Calculated properties

formula; space group; method; volume [Å^3/atom]; lab value
PdSr; Cmcm, orthorhombic; r2SCAN+rVV10; 26.6; -
VNiO4; Cmcm, orthorhombic; r2SCAN+U; 11.2; -
SrZn2; P6/mmm; r2SCAN meta-GGA; 25.1; SrZn2 (Imma): volume 24.28 Å³/atom (diffraction)
Al2TeSe2; Cc, monoclinic; r2SCAN meta-GGA; 27.6; -
AlBiTeO6; P312, trigonal; r2SCAN meta-GGA; 12.4; -
D03 W3Ta; -; r2SCAN meta-GGA; 16.3; -
enargite-type Cu3PS4; -; r2SCAN meta-GGA; 17.1; volume 17.52 Å³/atom (diffraction)
Rb2Te2; Pbam, orthorhombic; r2SCAN+rVV10; 38.6; -
CrSe2; P-3m1; r2SCAN meta-GGA; 20.9; -
WBa3N3; P63/m, hexagonal; r2SCAN meta-GGA; 24.6; -
AlSiSe; R-3m, rhombohedral; r2SCAN meta-GGA; 24.1; -
Ga4Ti3Hf2; Cmcm, orthorhombic; DFT (PBEsol); 16.7; -
Ga2Ta3N; P4132, cubic; r2SCAN meta-GGA; 14.2; -
ZnAgZr; P63/mmc, hexagonal; r2SCAN meta-GGA; 17.6; -
HfNiH3; Cmcm; r2SCAN meta-GGA; 7.6; -
Li5AsSe4Cl2; Amm2, orthorhombic; r2SCAN+rVV10; 20.7; -
InNi2Ge; P21/m, monoclinic; r2SCAN+rVV10; 15.0; -
Ga2Ti6C; Fm-3m, cubic; r2SCAN meta-GGA; 15.2; -
Ru4Sc11; Fm-3m, cubic; r2SCAN meta-GGA; 19.8; -
Ti3Zr; P63/mmc, hexagonal; r2SCAN meta-GGA; 18.9; -
CoFe3; P4/mmm, tetragonal; r2SCAN meta-GGA; 11.5; -
Li2RbSb; Pmmn, orthorhombic; r2SCAN+rVV10; 29.1; -
α-TeO2; -; r2SCAN+rVV10; 14.6; volume 14.66 Å³/atom (diffraction)
Bi14O34S5; C2, monoclinic; r2SCAN+rVV10; 14.8; -